Computed values

## layered hexagonal scandium(III) nitride
DFT-PBEsol results
mean atomic volume: 13 Å^3/atom
experiment: ScN (Fm-3m): volume = 11.39 Å³/atom (diffraction)

## WReTe4 [P-6m2], 3 GPa
rev-vdW-DF2 results
relative volume change: -6.924 %

## RuCoNiAl6 [P3m1], on the lattice of RuCoNiSi6
DFT-PBEsol results
mean NN distance: 2.323 Å
average distance from the Al site to its first coordination shell: 2.533 Å

## AgAu2Sn [F-43m]
DFT-PBEsol results
density of states within about 0.2 eV of the Fermi energy: 0.266 states/eV per atom
mean Fermi velocity ⟨v_F⟩: 9.355 10⁵ m/s

## PdAg3Au2Sn2 [Pm]
PET-OMat-S (machine-learned potential) results
heat of formation: -0.1 eV per atom

## CdMg5O6, sheet
DFT-PBEsol results
remark: doubtful
ionisation energy: 5.0 eV

## B2 ScRu
DFT-PBEsol results
mean atomic volume: 16 Å^3/atom
experiment: volume = 16.43 Å³/atom (diffraction)

## Zn5In3 [P3m1]
DFT-PBEsol results
density of states within about 0.2 eV of the Fermi energy: 0.375 states/eV per atom